Formula & Space group & System & Theory & Remark & Result & experiment \\
\hline
ordered MoSe0.5Te1.5 & Cm & freestanding sheet, number of layers: 1 & HISS & - & CBM effective mass 0.51 m0 & - \\
MoSi2C3 & P6_3mc & P dopant on a C site (P_C) (next to 3 Mo and 1 Si), 1 out of 24 & r2SCAN & - & lattice constant a 3.110 angstrom; unit-cell edge length c 16.34 angstrom; average bond length at the dopant site (4 nearest neighbors) 2.318 angstrom; relative change in mean atomic volume 2.059 % & - \\
Sr2IrAuIn4 & Amm2 & - & vdW-DF-cx & - & mean density of states in a window of roughly ±0.4 eV centred on E_F 0.476 states/eV per atom & - \\
Ba3FeO4 & R-3c & neutral Ar interstitial, 32-atom cell & PBEsol & - & net spin magnetization integrated over the cell 16 μ_B; maximum spin magnetic moment on a single atom 2.995 μ_B & - \\
MnB2GeO6 & R-3 & neutral vacancy on the O sublattice (V_O), relative to the pure elements, supercell of 40 atoms & r2SCAN & - & defect formation energy 5.8 eV & - \\
Na4GaI5 & C2/m & - & LDA & doubtful: it includes the strain energy of another functional's geometry & formation enthalpy -1.3 eV/atom & - \\
SrCu2O2 & I4_1/amd & Se dopant on an O site (Se_O), 1 out of 20 & LDA & doubtful: it includes the strain energy of another functional's geometry & substitution energy 3.2 eV & - \\
Ag2Cu7 & P-31m & (11-20) surface plane, t_film = 6.8 Å & HSE06 & doubtful & mean density of states in a window of roughly ±0.2 eV centred on E_F 0.252 states/eV per atom & - \\
HoAu2 & I4/mmm & (0 0 1) surface plane, t_film = 4.5 Å & WC & - & DOS spin polarization near E_F -96.21 %; maximum spin magnetic moment on a single atom 3.518 μ_B & - \\
ZrPdSn & Pnma & (1 0 0) surface plane, t_film = 13.0 Å & HSE12s & - & work function 4.4 eV & - \\
Ag2SnTe3 & Cmc2_1 & (1 1 0) surface plane, t_film = 20.2 Å & GAM & - & E_vac − E_CBM 4.4 eV & - \\
Rb3RhH6 & Fm-3m & (1 1 0) surface plane, t_film = 12.2 Å & PBEsol & - & computed direct gap E_g,dir 2.138 eV & - \\
InGaZnO4 & R3m & Pb substituting for In, 1 in 4 & HSE06 & doubtful: the k-mesh, or the interpolation on it, may be too coarse & net spin magnetization integrated over the cell 0.500 μ_B; maximum spin magnetic moment on a single atom 0.152 μ_B & - \\
Ga4Al2PSb2As3 & P1 & - & HSE06 & - & E_mix (ref. Ga4Al2PAs5 and Ga4Al2PSb5, both R3) 13.78 meV per atom & - \\
lutetium pyrosilicate & P2_1/c & (0 1 0) surface plane, t_film = 10.6 Å & r2SCAN+rVV10 & - & computed direct gap E_g,dir 4.557 eV & bulk Lu2Si2O7 (C2/m): optical gap 7.15 eV (10 K, exciton peak in synchrotron VUV luminescence excitation) \\
LaPdZn2Si & Imm2 & (1 0 0) surface plane, t_film = 8.5 Å & PBEsol & - & work function 3.5 eV & - \\
KGdS2 & R-3m & (11-20) surface plane, t_film = 6.1 Å & PBEsol & - & avg. NN distance r_NN 2.770 angstrom; z_max − z_min of the slab's atomic positions 4.385 angstrom; minimum distance between any two atoms 2.601 angstrom & - \\
MgZrZn2 & P4/mmm & - & MACE-MPA-0 (machine-learned potential) & - & minimum optical phonon frequency ω_min at the Γ point (imaginary modes negative) 123.4 1/cm & - \\
BaSrSn2N4 & I-4 & - & r2SCAN & - & computed bandgap energy 1.7 eV & - \\
FeCoPt & I4mm & (1 0 0) surface plane, t_film = 4.0 Å & HSE12s & doubtful: it includes the strain energy of another functional's geometry & surface energy σ 1.7 J m⁻² & - \\
TiMoTe4 & P-3m1 & I dopant on a Te site (I_Te) (site 1 of 4), 1 out of 24 & HSE06 & doubtful: it includes the strain energy of another functional's geometry & substitution energy -0.1 eV & - \\
TaRuFeAl & F-43m & Co dopant on a Fe site (Co_Fe), 1 out of 8 & HSE06 & - & computed ε(lowest unoccupied) − ε(highest occupied) 0.000 eV; net spin magnetization integrated over the cell 1 μ_B; maximum spin magnetic moment on a single atom 1.498 μ_B & - \\
AcZn2PN4 & I-42m & neutral P vacancy, 32-atom cell & HSE06 & - & computed max. energy gap near E_F 0.397 eV; computed ε(lowest unoccupied) − ε(highest occupied) 0.000 eV; net spin magnetization integrated over the cell 5 μ_B; maximum spin magnetic moment on a single atom 0.685 μ_B & - \\
Ti2TaMo3 & P3m1 & - & EAM (force field) & - & minimum optical phonon frequency ω_min at the Γ point (imaginary modes negative) 129.6 1/cm & - \\
CoPt2Cu4 & Immm & (1 0 0) surface plane, t_film = 6.7 Å & r2SCAN+rVV10 & doubtful: it includes the strain energy of another functional's geometry & surface energy σ 2.3 J m⁻² & - \\
HfPtS3Se & Pm & freestanding sheet, number of layers: 1 & LDA & - & formation enthalpy -1.0 eV/atom & - \\
FeIrGa & P-62m & (10-10) surface plane, t_film = 4.1 Å & HSE06 & doubtful: it includes the strain energy of another functional's geometry & surface energy σ 2.0 J m⁻² & - \\
Ga4AlAsSb4 & Cm & - & PBEsol & - & volume 28 Å³ per atom & - \\
Ca3Y & P4/nmm & neutral Y vacancy, 32-atom cell, Ca-rich & LDA & - & defect formation energy 2.1 eV & - \\
La2RhPtP2 & P-6m2 & (11-20) surface, 6.2 Å film & r2SCAN & - & mean density of states in a window of roughly ±0.2 eV centred on E_F 0.695 states/eV per atom & - \\
Si3C & P-6m2 & (11-20) surface plane, t_film = 5.1 Å & PBEsol & - & surface energy σ 0.8 J m⁻² & - \\
MnCu2Zn6 & C2/m & - & PBEsol & not the ground state & magnetic moment 0.3 Bohr magnetons per atom & - \\